r2SCAN meta-GGA predicts that O substituting for N in wurtzite InN (P63mc) (25% O) has a lattice parameter a of 3.578 Å, a c-axis length of 5.784 Å, a mean dopant-site bond length (CN = 4) of 2.219 Å and a per-atom volume change ΔV/V0 of 2.494 %.
DFT (PBE) gives galena (lead monosulfide) (No. 225) a lattice parameter a of 6.009 Å, a calculated density of 7.326 g/cm3, a mean nearest-neighbor separation of 3.004 Å and a shortest interatomic distance d_min of 3.004 Å. When it is measured, a = 5.94 Å (cubic) and the density is 7.597 g/cm³.
DFT (PBE) gives the Ge(Si) defect in β-cristobalite silicon(IV) oxide (No. 122) (site fraction 1/8) a lattice parameter a of 5.031 Å, a c-axis length of 7.424 Å, a mean dopant-site bond length (CN = 4) of 1.748 Å and a per-atom volume change ΔV/V0 of 0.101 %.
DFT (PBEsol) predicts that the Ni(Co) defect in Al3Co3NbTi (No. 166) (site fraction 1/12) has a lattice parameter a of 5.363 Å, a c-axis length of 12.74 Å, a mean dopant-site bond length (CN = 12) of 2.667 Å and a per-atom volume change ΔV/V0 of 0.252 %.
DFT (PBEsol) predicts that Fe substituting for Ni in SrNiO2 (Cmcm) (12.5% Fe) has a lattice parameter a of 3.659 Å, a unit-cell parameter b of 16.05 Å, a c-axis length of 3.721 Å, a mean dopant-site bond length (CN = 4) of 1.843 Å and a per-atom volume change ΔV/V0 of 0.450 %.
DFT (PBE) predicts that Cd6SeTe5 (No. 157) has a lattice parameter a of 8.011 Å, a c-axis length of 7.585 Å, a calculated density of 5.482 g/cm3, a mean nearest-neighbor separation of 2.793 Å and an average distance from Cd to its 4 nearest neighbors of 2.838 Å.
DFT (PBE) predicts that the Ag(Zn) defect in C15 MgZn2 (No. 227) (site fraction 1/16) has a lattice parameter a of 7.403 Å, a mean dopant-site bond length (CN = 6) of 2.670 Å and a per-atom volume change ΔV/V0 of 0.757 %.
DFT (PBEsol) predicts that Al2Ga3InSb6 (No. 156) has a lattice parameter a of 4.385 Å and a c-axis length of 21.52 Å.
DFT (PBEsol) gives CrBO3 (R-3c) a lattice parameter a of 4.568 Å and a c-axis length of 14.17 Å. Experiment gives it a = 4.573, c = 14.23 Å (diffraction).
DFT (PBE) gives In2P2Sr (No. 194) a lattice parameter a of 4.144 Å and a c-axis length of 18.02 Å. Measurements on it find a = 4.095, c = 17.812 Å (hexagonal layered, single crystal, quoted from earlier crystal growth work).
DFT (PBEsol) gives a sheet of S2Se4Sn3 a lattice parameter a of 6.489 Å, a unit-cell parameter b of 11.24 Å, a mean nearest-neighbor separation of 2.631 Å, a thickness between the outermost atoms of 3.202 Å and an average distance from Se to its 3 nearest neighbors of 2.700 Å.
DFT (PBEsol) predicts that cubic perovskite caesium magnesium fluoride has a lattice parameter a of 4.174 Å, a calculated density of 4.892 g/cm3, a mean nearest-neighbor separation of 2.260 Å and an average distance from Cs to its 12 nearest neighbors of 2.951 Å.
r2SCAN meta-GGA gives Sr2NiMoO6 (I4/m) a lattice parameter a of 5.539 Å and a c-axis length of 7.923 Å. In the lab, it shows a = 5.549, c = 7.896 Å (diffraction).
DFT (PBE) predicts that ordered In0.25Ga0.5Al0.25P (No. 8) has a lattice parameter a of 13.16 Å, a unit-cell parameter b of 3.966 Å, a c-axis length of 6.890 Å, a calculated density of 3.797 g/cm3, a mean nearest-neighbor separation of 2.399 Å and an angle between the a and c axes of the conventional cell of 99.95 deg.
DFT (PBEsol) predicts that W substituting for Hf in B2 HfCo (Pm-3m) (1 in 16) (remark: not the ground state) has a lattice parameter a of 3.098 Å, a mean dopant-site bond length (CN = 8) of 2.671 Å and a per-atom volume change ΔV/V0 of -0.738 %.
r2SCAN meta-GGA gives MoN3W2 (No. 155) a lattice parameter a of 4.953 Å and a c-axis length of 8.600 Å.